DFT results

With HSE06, we obtain for F4HgSr (P4/nmm) (superlattice, 2/2 stacking) a cell volume per atom of 15.4 A^3/atom. With r2SCAN, we obtain for In2AlGaO4 (C2) a cell volume per atom of 16.5 A^3/atom. Calculations on TaWV2Ge2 (P4mm) with HSE06 yield a cell volume per atom of 14.7 A^3/atom. Calculations on ordered Sc0.5Al0.5N (Cmmm) with HISS yield a cell volume per atom of 12.7 A^3/atom. With optB88-vdW, we obtain for Se2SnZn (P6_3mc) a cell volume per atom of 27.9 A^3/atom. Calculations on AlCo2Si2 (P-3m1) with OFR2 yield a cell volume per atom of 12.0 A^3/atom. Calculations on Ag2BInS4 (I-4) (+2% (001) biaxial strain) with r2SCAN yield a cell volume per atom of 20.4 A^3/atom. Calculations on C5Si2Ta2Zr (P3m1) with PBEsol yield a cell volume per atom of 12.9 A^3/atom. Calculations on Li2YBiTe4 (P2/m) with PET-MAD-S 1.6 (machine-learned potential) yield a cell volume per atom of 29.3 A^3/atom. Calculations on Sr2PdZn (R3m) with HSE06 yield a cell volume per atom of 34.1 A^3/atom. Calculations on O2Sn (Pbca) (+0.5% (001) biaxial strain) with HSE06 yield a cell volume per atom of 10.9 A^3/atom. In the lab, unstrained O2Sn (P42/mnm) shows a volume of 11.92 Å³/atom (diffraction). With LDA, we obtain for GeMnRhTi (F-43m) (-0.8% (001) biaxial strain) a cell volume per atom of 12.5 A^3/atom. With rSCAN, we obtain for cubic F2Hg a cell volume per atom of 14.3 A^3/atom. Experimentally, F2Hg (Fm-3m) has a volume of 14.17 Å³/atom (diffraction). With r2SCAN, we obtain for ThCr2Si2-type As2LaNi2 (-0.75% (001) biaxial strain) a cell volume per atom of 17.4 A^3/atom. With PET-OMAD-S (machine-learned potential), we obtain for In2AlPSb2 (I-4m2) a cell volume per atom of 29.5 A^3/atom. Calculations on Ga2NP (P4/mmm) with HSE06 yield a cell volume per atom of 13.3 A^3/atom. Calculations on BNbO4 (I41/amd) with PBEsol yield a cell volume per atom of 8.8 A^3/atom. In the lab, it shows a volume of 8.81 Å³/atom (diffraction). With SevenNet-0 (machine-learned potential), we obtain for DyLuO4 (Cm) (remark: doubtful: it relaxed to a cell whose proportions differ from the given one's by over 8%) a cell volume per atom of 12.5 A^3/atom. With rSCAN, we obtain for ZrRuPdGa (I-4m2) a cell volume per atom of 15.8 A^3/atom. Calculations on ordered Ti0.5Hf0.5Ga3 (P4/mmm) with MS2 yield a cell volume per atom of 16.0 A^3/atom. With r²SCAN+D3(BJ), we obtain for 1T-Se2Sn (uniaxial strain ε = +1% along [0001]) a cell volume per atom of 26.5 A^3/atom. As measured, unstrained Se2Sn (P-3m1) has a volume of 25.64 Å³/atom (diffraction). With PBEsol, we obtain for PdPt2Cu (P4/mmm) a cell volume per atom of 14.0 A^3/atom. With HSE06, we obtain for Ba3CaO9Ru2 (P-3m1) a cell volume per atom of 13.6 A^3/atom. When Ba3CaO9Ru2 (P63/mmc) is measured, the volume is 14.64 Å³/atom (diffraction). Calculations on BaN2V (P4/nmm) with r2SCAN yield a cell volume per atom of 15.2 A^3/atom.